We ran PET-OMat-S+D3(BJ) (machine-learned potential) on the (100) Hg$_{5}$Se$_{2}$Te$_{3}$ surface (space group C2, #5) (10.3-Å-thick slab) (remark: doubtful: the cells may differ in a second way, such as a distortion that only some of them made, so their differences needn't come from the stated change) and found that its surface energy is 0.4 J/m².
We ran PET-OMat-S (machine-learned potential) on a neutral Sn vacancy (site 2 of 3) in SnSiC$_{2}$ (space group P3m1, #156) (36-atom cell, chemical potentials of the pure elements) and found that its formation energy is 5.6 eV.
When NbSnS$_{4}$ (space group P3m1, #156) is calculated with r2SCAN+rVV10, the density of states within about 0.4 eV of the Fermi level is 0.317 states/eV per atom.
We ran r2SCAN+D3(BJ) on a neutral Sn vacancy in Mg2SnGeO6 (space group R3) (40-atom cell) and found that its net spin moment of the cell is 4 μB and its largest spin moment on one atom is 0.573 μB.
Experimentally, YSn3 (Pm-3m) has a = 4.667 Å (experimental value quoted from Kawashima et al.). When AuCu3-type YSn3 (space group Pm-3m) is calculated with r²SCAN, the lattice constant a is 4.697 Å, the density is 7.131 g/cm³, the mean distance to the nearest neighbour is 3.321 Å and the shortest distance between two atoms is 3.321 Å.
We ran LDA (VWN) on PtNi3 (space group Cmmm) and found that its density of states within about 0.4 eV of the Fermi level is 1.556 states/eV per atom, its spin polarisation near the Fermi level is -49.93 % and its largest spin moment on one atom is 0.765 μB.
When Pt4TeSSe6 (space group Pm) is calculated with MS2, the calculated band gap is 0.0 eV.
When a 2D slab of B$_{2}$O$_{3}$ (space group R-3c, #167) (1L nanosheet) is calculated with LDA (remark: doubtful: it includes the strain energy of another functional's geometry), the formation energy is -2.6 eV per atom.